Compound; Symmetry; Method; Volume [Å^3/atom]; experiment
ordered In0.6Al0.4P0.4As0.6; Cm, no. 8; DFT-PBEsol; 24.9; -
Na2LiAlF6; Fm-3m; DFT-r2SCAN; 10.6; Na2LiAlF6 (P21/c): volume = 10.63 Å³/atom (293 K, diffraction)
SnTaSe4; P2/m, no. 10; r2SCAN+rVV10; 25.1; -
ordered Bi2Se0.5S2Te0.5; Cm, no. 8; PBE+D3; 28.2; -